DFT results

Calculations on RbSrAu10 in P6/mmm with DFT (LDA) yield a volume of 21 A^3/atom. With DFT-PBEsol, we obtain for an atomically thin sheet of W3SeS5 (remark: doubtful) an E_vac − E_VBM of 5.5 eV. With DFT (LDA), we obtain for Li6FeNiN4 in I222 a density of states within about 0.4 eV of the Fermi energy of 0.335 states/eV per atom, a degree of spin polarisation around EF of 18.32 % and a largest on-site spin moment of 0.897 μB. Calculations on a neutral Sb interstitial in Ga3AlAs3Sb in Pm (32-atom cell, from the pure elements) with DFT-r2SCAN (remark: doubtful: it includes the strain energy of another functional's geometry) yield a ΔEf of 3.7 eV. Calculations on the neutral H_i defect in double perovskite Ba2MgWO6 (30-atom supercell, elemental reference states) with DFT-PBE yield a ΔEf of 1.7 eV. With DFT-PBEsol, we obtain for CoNiSi4 in P4/mmm a density of states within about 0.2 eV of the Fermi energy of 0.185 states/eV per atom. With AM05, we obtain for a (100) slab of ordered CdSe0.5S0.5 in Pmn2_1 (6.4 Å thick layer) an E_vac − E_VBM of 5.6 eV. Calculations on a (110) slab of L21 Ru2FeSn (4.3 Å thick layer) with DFT-PBEsol yield an average nearest-neighbor distance of 2.514 Å, a distance between the top and bottom atomic planes of the slab of 2.936 Å and a separation of the closest pair of atoms of 2.438 Å. With DFT-PBEsol, we obtain for Si2GeC in P-4m2 a volume of 15 A^3/atom. Calculations on the (110) surface of MnCo2Ni in Pmm2 (8.2 Å film) with DFT-PBE yield a surface energy per unit area of 2.0 J/m2. With SevenNet-l3i5 (machine-learned potential), we obtain for PdIr3Co12 in P-6m2 a single-crystal elastic constant C44 of 61.77 GPa, a maximum zone-centre vibrational frequency of the computational cell of 289.1 cm⁻¹, an IrCo3–PdCo3 mixing energy (P-6m2 endmembers as reference) of 14.00 meV/atom, a Poisson's ratio (Hill) of 0.342, a polycrystalline longitudinal elastic wave velocity vl of 5.116 km/s and a polycrystalline transverse sound velocity of 2.509 km/s. Measurements on undoped ZnS (4H, P63mc) find a band gap of 3.85 eV. With DFT-PBE, we obtain for the Cd_Zn defect (site 1 of 2) in 4H-ZnS (1 out of 16) a calculated largest gap near EF of 2.390 eV and a calculated E_LUMO − E_HOMO of 2.390 eV. Calculations on the neutral Sc_Al defect in ScAlO3 in R32 (40 atoms per supercell) with DFT-r2SCAN yield an average outward movement of the atoms coordinating the defect site of 0.127 Å and a largest displacement of a host atom of 0.172 Å. Calculations on a (010) slab of ordered Hf0.5Zr0.5O2 in Pmmn (3.6 Å thick layer) with DFT-PBE yield an E_vac − E_VBM of 6.2 eV. Calculations on Cd2Hg2SeTe3 in P3m1 with Stillinger-Weber (force field) yield a lowest zone-centre optic mode frequency (negative when imaginary) of 31.45 cm⁻¹. Calculations on an atomically thin sheet of 3R-GaSe (4 layers thick) with DFT (LDA) yield a cleavage energy Ecl of 0.2 J/m2. With DFT-PBEsol, we obtain for a (100) slab of ordered Ta0.5Nb0.5N in Imm2 (5.9 Å thick layer) a density of states within about 0.2 eV of the Fermi energy of 0.627 states/eV per atom. With SevenNet-l3i5 (machine-learned potential), we obtain for a neutral Al-on-P antisite (next to 1 Al and 3 Ga) in GaAlP2 in R3m (28-atom cell, from the pure elements) a ΔEf of 2.3 eV. Calculations on a (010) slab of Au3Ag in C2/m (7.2 Å thick layer) with DFT-PBEsol yield a WF of 4.9 eV. Calculations on an atomically thin sheet of BiSbTe3 in R3m (number of layers: 1) with DFT-HSE06 (remark: doubtful) yield an E_vac − E_VBM of 5.4 eV. Calculations on an atomically thin sheet of ZrTaSnS6 with DFT-PBE yield a lattice parameter a of 3.582 Å, a b-axis length of 19.18 Å, an average nearest-neighbor distance of 2.513 Å, a geometric thickness (center to center of the outermost atoms) of 3.006 Å and an average nearest-neighbor distance around S (CN = 3) of 2.561 Å. With DFT-PBEsol, we obtain for a (11-20) slab of L11 NiCu in R-3m (8.6 Å thick layer) an average nearest-neighbor distance of 2.408 Å, a distance between the top and bottom atomic planes of the slab of 7.392 Å and a separation of the closest pair of atoms of 2.350 Å. Experimentally, LuBi (Fm-3m) has a = 6.16 Å. With DFT-PBE, we obtain for rock-salt LuBi in Fm-3m a lattice parameter a of 6.227 Å, a density of 10.56 g/cm³, an average nearest-neighbor distance of 3.113 Å and a separation of the closest pair of atoms of 3.113 Å. Measurements on GaTe0.5Se0.5 (alloy, monoclinic, C2/m) find a band gap of 1.8 eV (nanostructure, photoluminescence). Calculations on ordered GaTe0.5Se0.5 in P-6m2 with LDA (VWN) yield a calculated Eg of 0.0 eV.